Computed values

At the PBE+D3 level, Zn3As2 [P4_2/nmc] shows an atomic volume of 20.1 A^3/atom. When it is measured, the volume is 20.33 Å³/atom (diffraction).
According to vdW-DF2, penroseite (NiSe2) has an atomic volume of 20.4 A^3/atom. In experiments on it, the volume is 17.67 Å³/atom (diffraction).
According to rev-vdW-DF2, zircon-type EuVO4 has a formation energy per atom of -2.89 eV/atom.
According to DFT-PBEsol, rock-salt NaCl [Fm-3m] has a computed smallest valence-to-conduction band separation at the same k-point of 5.01 eV. When it is measured, the band gap is 8.8 eV (single crystal, approximate, from Wannier-Mott exciton series limit).
According to PBE0, C15 LaIr2 has a formation energy per atom of -0.82 eV/atom.
At the DFT-PBE level, cubic Laves phase TmPt2 shows an atomic volume of 18.6 A^3/atom. Measurements on it find a volume of 17.97 Å³/atom (diffraction).
According to RPBE, spinel ZnCo2O4 has an atomic volume of 10.0 A^3/atom.
At the r2SCANh level, scheelite-type SrMoO4 shows an atomic volume of 14.5 A^3/atom. When it is measured, the volume is 14.59 Å³/atom (diffraction).